We ran DFT-r2SCAN on kesterite Ag2SnTe4Zn and found that its B0 is 43 GPa.

We ran r2SCAN+rVV10 on Ca2I2O4SiSn [P-1, triclinic] and found that its B0 is 33 GPa.

We ran DFT-r2SCAN on FeNiB2 [Pmc21] and found that its B0 is 249 GPa.

When As16Ba4Ga4K3Mn12 [P-3m1, trigonal] is calculated with DFT-r2SCAN, the B0 is 46 GPa.

As measured, Mg3Bi2 (trigonal CaAl2Si2-type, P-3m1) has a bulk modulus of 37 GPa (300 K, equation of state fit to powder XRD). When magnesium bismuthide [P42/nmc, tetragonal] is calculated with DFT-r2SCAN, the B0 is 35 GPa.

When BiCo2KSb2Ta2 [P3m1, trigonal] is calculated with DFT-r2SCAN, the B0 is 68 GPa.

When Cs2NiO4 [Pnma] is calculated with r2SCAN+U, the B0 is 26 GPa.

We ran DFT-r2SCAN on alpha-Ga4GeO8 [C2/m] and found that its B0 is 176 GPa.